With r2SCAN, we obtain for Sn4Ni5Co3V4 (space group P-43m, no. 215) (remark: doubtful: it includes the strain energy of another functional's geometry) a formation energy of -0.11 eV atom⁻¹.

With PET-OMAD-S (machine-learned potential), we obtain for B2PN (space group P-4m2, no. 115) a bulk modulus K of 224 GPa.

Calculations on SrInGe (space group Pnma) with MACE-MPA-0 (machine-learned potential) yield a formation energy of -0.45 eV atom⁻¹.

With MACE-MPA-0 (machine-learned potential), we obtain for Al2YLaO6 (space group I-42m, no. 121) a formation energy of -3.44 eV atom⁻¹.

Calculations on SnCuMg6 (space group Amm2, no. 38) (+2% biaxial strain in the (001) plane) with PBE+D3(BJ) yield an electronic density of states near the Fermi level (within about 0.2 eV) of 0.358 states/eV per atom.

With GFN1-xTB (tight binding), we obtain for TaSi4C3Ge2 (space group P3m1, no. 156) a volume per atom of 14.6 Å3/atom.

Calculations on aluminum trichloride (space group Pm-3m, no. 221) with GW (G0W0@PBE) yield a computed minimum vertical band gap of 3.499 eV.

With rVV10, we obtain for alpha-stannous oxide (space group P4/nmm, no. 129) a volume per atom of 18.7 Å3/atom. In the lab, it shows a volume of 17.48 Å³/atom (diffraction).

With rev-vdW-DF2, we obtain for Sn4AsF4Cl (space group Cm, no. 8) (+3% biaxial strain in the (010) plane) a volume per atom of 22.2 Å3/atom.

Calculations on a sheet of Al4Te2SeS with HSE06 (remark: doubtful: differences from other cells or methods may come from unequal k-meshes, smearings or other settings) yield a computed bandgap energy of 2.44 eV.

Calculations on FeMgK2F6 (space group C2/m, no. 12) with PET-OMat-S+D3(BJ) (machine-learned potential) yield a G_Hill of 30.12 GPa, a Hill-averaged Young's modulus of 77.06 GPa, a ν_H of 0.279, a longitudinal wave speed c_L in a polycrystal of 5.474 km s⁻¹, a polycrystalline shear wave velocity of 3.030 km s⁻¹ and an elastic Debye temperature θ_D of 419.1 K.

Calculations on a sheet of Sn2Ge2P2IBr (-0.75% biaxial strain in its plane) with HSE06 (remark: doubtful) yield an electron affinity χ of 4.08 eV.

Calculations on vacancy-ordered double perovskite cesium hexachlorotellurate (space group Fm-3m, no. 225) (-1% uniaxial strain along [110]) with PBEsol yield a theoretical density of 3.557 g/cm^3, a mean nearest-neighbour (NN) spacing of 2.792 angstrom, a distance from cesium to the closest atom in its first coordination shell of 3.655 angstrom, a longest Cs–X distance (X = first-shell neighbor) of 3.696 angstrom and an avg. transverse strain ε_T of 0.243 %. Experimentally, unstrained Cs2TeCl6 (K2PtCl6 type, Fm-3m) has a density of 3.5 g/cm³ (298 K, pycnometry in CCl4).

With PET-OMat-S (machine-learned potential), we obtain for SnGeSiS6 (space group Cc, no. 9) (-1% biaxial strain in the (001) plane) a volume per atom of 25.5 Å3/atom.

With r2SCAN+D3(BJ), we obtain for Ti2Sn2S5Se3 (space group Pm) (-2.4% uniaxial strain along [100]) (remark: doubtful: the average over energy may be far from the value at the Fermi level itself, and can even change the other way) an electronic density of states near the Fermi level (within about 0.4 eV) of 0.200 states/eV per atom.

With PBEsol, we obtain for Co2Ni2SiGe (space group Pm) (+0.75% uniaxial strain along [001]) a lattice constant a of 4.935 angstrom, a unit-cell edge length b of 3.698 angstrom, a c-axis lattice parameter of 7.149 angstrom, a theoretical density of 8.554 g/cm^3, a mean nearest-neighbour (NN) spacing of 2.307 angstrom and a distance from cobalt to the closest atom in its first coordination shell of 2.245 angstrom.

With HSE06@PBE, we obtain for Cd6S5Se (space group P3m1, no. 156) a computed bandgap energy of 1.63 eV.

With PET-MAD-S 1.6 (machine-learned potential), we obtain for W2Se3Te (space group P3m1) (P3m1 order with 15% unlike pairs) (remark: doubtful: it includes the strain energy of another functional's geometry) a total energy minus that of the P3m1 configuration in which 6% of pairs are unlike of -0.067 meV/atom.

With PBEsol, we obtain for CuNiCo2 (space group Pmm2, no. 25) a lattice constant a of 2.461 angstrom, a unit-cell edge length b of 4.059 angstrom, a c-axis lattice parameter of 4.254 angstrom, a theoretical density of 9.382 g/cm^3, a mean nearest-neighbour (NN) spacing of 2.447 angstrom and a distance from nickel to the closest atom in its first coordination shell of 2.454 angstrom.

With SCAN, we obtain for sodium tetrathioarsenate (space group P-421c, no. 114) (at 3 GPa) a computed bandgap energy of 1.51 eV.

With PBEsol, we obtain for ordered InSb0.5As0.5 (space group P-4m2, no. 115) a theoretical density of 5.649 g/cm^3, a mean nearest-neighbour (NN) spacing of 2.715 angstrom, a lattice constant a of 4.466 angstrom, a c-axis lattice parameter of 12.56 angstrom and an average distance from the Sb site to its 4 nearest neighbors of 2.795 angstrom.

Calculations on PtTi3Si4 (space group Pm, no. 6) with MS2 yield an electronic density of states near the Fermi level (within about 0.2 eV) of 0.577 states/eV per atom.

Calculations on CuAg3Cl2Br2 (space group R-3m, no. 166) with PET-OMAD-S (machine-learned potential) yield a second-order elastic constant C11 of -0.17 GPa, a second-order elastic constant C12 of 114.5 GPa, a second-order elastic constant C13 of 52.57 GPa, a second-order elastic constant C33 of 70.25 GPa and a second-order elastic constant C44 of 11.22 GPa.

With MACE-MPA-0 (machine-learned potential), we obtain for Pd3Pt2NiGe3 (space group Pm) a bulk modulus K of 163 GPa.

Calculations on manganese(IV) oxide (space group P42nm, no. 102) with r2SCAN yield a computed bandgap energy of 1.13 eV. In experiments on MnO2 (phase not stated), the band gap is 0.25 eV.

Calculations on ordered Al0.2Sc0.8N (space group I4/m, no. 87) with PBE (remark: doubtful: the gap is so narrow that the bands may be inverted) yield a harmonic mean of the directional hole effective masses of 0.383 m_0.

With RPBE, we obtain for a sheet of ordered W0.5Mo0.5S2 (+0.75% biaxial strain in its plane) an electron affinity χ of 4.05 eV.

Calculations on Zr3TaC2Ge2 (space group Cmm2, no. 35) with SevenNet-0 (machine-learned potential) yield a formation energy of -0.20 eV atom⁻¹.

Calculations on TiHgNSb (space group P3m1, no. 156) (at 6 GPa) with CHGNet 0.3.0 (machine-learned potential) yield a volume per atom of 21.6 Å3/atom.

With PBEsol, we obtain for ordered Hf0.25Zr0.75Se2 (space group R-3m, no. 166) a volume per atom of 21.2 Å3/atom.

With PBEsol, we obtain for PdPt3 (space group Cmmm, no. 65) (+1% uniaxial strain along [100]) a volume per atom of 14.9 Å3/atom.

Calculations on BaSnHfZrO6 (space group I-4) with MACE-MPA-0 (machine-learned potential) yield a formation energy of -3.00 eV atom⁻¹.